Calculated properties

| crystal | symmetry | case | functional | remark | result | experiment |
|---|---|---|---|---|---|---|
| Nb2MoVO8 | Pm, no. 6 | - | PBEsol | - | lattice parameter a 4.796 Å; lattice parameter b 2.870 Å; unit cell dimension c 9.597 Å; crystallographic density Dx 5.792 g/cc; mean nearest-neighbor separation 1.966 Å; lattice angle β of the conventional cell 90.60 deg | - |
| Ag2PdSn | Pm, no. 6 | +1.6% strain applied along the [100] axis | PBE | - | lattice parameter a 5.317 Å; lattice parameter b 4.739 Å; unit cell dimension c 5.839 Å; crystallographic density Dx 9.953 g/cc; mean nearest-neighbor separation 2.832 Å; distance from silver to the closest atom in its first coordination shell 2.862 Å | - |
| Li2SrSnS4 | I-42m | at 2 GPa | r2SCAN | - | electron band mass 0.72 m₀ | - |
| Y2ScInN4 | Cm, no. 8 | - | PET-OMAD-S (machine-learned potential) | - | modulus of rigidity (Hill average) 98.31 GPa; VRH-averaged elastic modulus E 246.1 GPa; Poisson's ratio (Hill) 0.252; polycrystalline longitudinal sound velocity 6.895 km/s; S-wave velocity of the polycrystalline material 3.971 km/s; Debye temperature from elastic wave velocities 556.8 K | - |
| ZrSSe | - | two-dimensional (2D) nanosheet | PBE | - | ionization potential (IP) 5.9 eV | - |
| Te2O3Se3 | Cmm2, no. 35 | at 4 GPa | r2SCAN | - | electronic DOS in a window of about ±0.2 eV centered on the Fermi energy 0.581 states/eV per atom | - |
| B2 MgAg | - | - | r2SCAN | - | bulk modulus K 71 GPa | bulk modulus 66 GPa |
| Mg5Zn2O7 | I4/mmm | +2.4% uniaxial strain along [001] | PBE | - | directionally averaged hole effective mass (harmonic mean) 0.844 m₀; energy relative to the unstrained structure 3.002 meV atom⁻¹; longitudinal stress in uniaxial tension (+) or compression (−) 4.076 GPa | - |
| HfSnS4 | P-3m1, no. 164 | biaxially strained by +2.4% in the (0001) plane | PBE0 | - | computed minimum vertical band gap 3.220 eV | - |
| ZrHfCN | R3m, no. 160 | in the unit cell of TiHfCN | PBEsol | - | mean nearest-neighbor separation 2.199 Å; mean bond length between the Zr site and its 6 nearest neighbours 2.220 Å | - |
| HgBa2CuO4 | P4/mmm, no. 123 | biaxially strained by +1.5% in the (001) plane | LDA | - | out-of-plane strain normal to (001) -1.161 % | - |
| PdAu | R-3m, no. 166 | uniaxial ε_[1-100] = +2.4%, ε⊥ = 0 | r2SCAN | - | computed E_gap 0.0 eV | - |
| LiNbF3 | P63/mmc, no. 194 | - | PBEsol | - | lattice parameter a 5.634 Å; unit cell dimension c 6.322 Å; crystallographic density Dx 2.998 g/cc; mean nearest-neighbor separation 1.871 Å | - |
| LaFeTi2O6 | I-42m, no. 121 | - | PBEsol | - | crystallographic density Dx 5.825 g/cc; mean nearest-neighbor separation 2.034 Å; lattice parameter a 5.336 Å; unit cell dimension c 7.739 Å; mean bond length between the Ti site and its 6 nearest neighbours 1.960 Å | - |
| CdZnTe2 | P-4m2 | +1.6% uniaxial strain along [001] | Stillinger-Weber (force field) | - | energy relative to the unstrained structure 1.086 meV atom⁻¹; longitudinal stress in uniaxial tension (+) or compression (−) 0.707 GPa | - |
| TaNbP2 | Pmm2 | - | PBE | without LO-TO splitting | ω_max(Γ) 386 cm⁻¹ | - |
| InGaO3 | Cm | +0.75% uniaxial strain along [010] | PBEsol | - | d_max from O to its first coordination shell 2.196 Å; average transverse strain -0.218 % | - |
| HfTaCN | P4/mmm, no. 123 | - | PET-OMAD-S (machine-learned potential) | - | average volume per atom 11 Å³/atom | - |
| Hf2ZrSSe5 | P3m1 | -1.6% biaxial strain in the (0001) plane | vdW-DF-C09 | doubtful: the gap is so narrow that the bands may be crossed or inverted | computed minimum vertical band gap 0.884 eV | - |
| FeNi | R-3m, no. 166 | - | r2SCAN | - | electronic DOS in a window of about ±0.2 eV centered on the Fermi energy 0.811 states/eV per atom; average Fermi velocity 3.905 10⁵ m/s; DOS spin polarization near EF -67.10 %; maximum spin magnetic moment on a single atom 2.810 Bohr magnetons | FeNi (alloy, Fm-3m): ordered moment 2.6 μB (for Fe, neutron diffuse scattering) |
| Cd5Se4Te | I-4m2 | - | Stillinger-Weber (force field) | without LO-TO splitting | ω_max(Γ) 256 cm⁻¹ | - |
| ordered W0.8Mo0.2 | R-3m, no. 166 | biaxially strained by +1% in the (0001) plane | rSCAN | - | electronic DOS in a window of about ±0.2 eV centered on the Fermi energy 0.415 states/eV per atom | - |
| 1T-tantalum diselenide | P-3m1, no. 164 | - | rev-vdW-DF2 | - | electronic DOS in a window of about ±0.2 eV centered on the Fermi energy 0.515 states/eV per atom; average Fermi velocity 5.316 10⁵ m/s | - |
| MgNiB3O7 | Cmme, no. 67 | - | PBE+U | - | average volume per atom 9 Å³/atom | - |
| zirconium monoarsenide | F-43m, no. 216 | - | PBEsol | - | crystallographic density Dx 5.128 g/cc; mean nearest-neighbor separation 2.595 Å; lattice parameter a 5.993 Å; shortest Zr–X distance (X any atom) 2.595 Å | - |
| ordered HgS0.5Se0.5 | Amm2, no. 38 | - | r2SCAN+rVV10 | doubtful: it includes the strain energy of another functional's geometry | E_form 0.0 eV/atom | - |
| NaVSeS | P-6m2, no. 187 | - | LDA | doubtful: the gap is so narrow that the bands may be inverted | electron band mass 0.84 m₀ | - |
| HfZrSi2O8 | I-4m2, no. 119 | biaxially strained by +0.8% in the (001) plane | PBE | doubtful | electron band mass 2.30 m₀ | - |
| rock-salt zirconium mononitride | Fm-3m, no. 225 | - | PBE | - | electronic DOS in a window of about ±0.2 eV centered on the Fermi energy 0.339 states/eV per atom; average Fermi velocity 10.06 10⁵ m/s; modulus of rigidity (Hill average) 151.9 GPa; VRH-averaged elastic modulus E 379.1 GPa; single-crystal elastic constant C11 535.0 GPa; single-crystal elastic constant C12 108.0 GPa | shear modulus 157 GPa (cubic rocksalt), Young's modulus 510 GPa (fcc), C11 471 GPa (295 K, neutron scattering), C12 88 GPa (295 K, neutron scattering) |
| Na3Cl2I | P-3m1, no. 164 | - | LDA | without LO-TO splitting | ω_max(Γ) 225 cm⁻¹ | - |
| cubic vanadium mononitride | - | - | AM05 | - | electronic DOS in a window of about ±0.2 eV centered on the Fermi energy 0.797 states/eV per atom; average Fermi velocity 4.491 10⁵ m/s; modulus of rigidity (Hill average) 171.5 GPa; VRH-averaged elastic modulus E 440.1 GPa; single-crystal elastic constant C11 683.6 GPa; single-crystal elastic constant C12 165.2 GPa | shear modulus 142 GPa (NaCl type), Young's modulus 357 GPa (NaCl type); VN (cubic, Fm-3m): C11 537 GPa (epitaxial single-crystal film on MgO(001), 2.6 um thick, SAW velocity directional variation), C12 121 GPa (epitaxial single-crystal film on MgO(001), 1.2 um thick, SAW velocity directional variation) |
| Ga7AlN6Sb2 | Pm | - | MACE-MPA-0 (machine-learned potential) | - | E_form -0.2 eV/atom | - |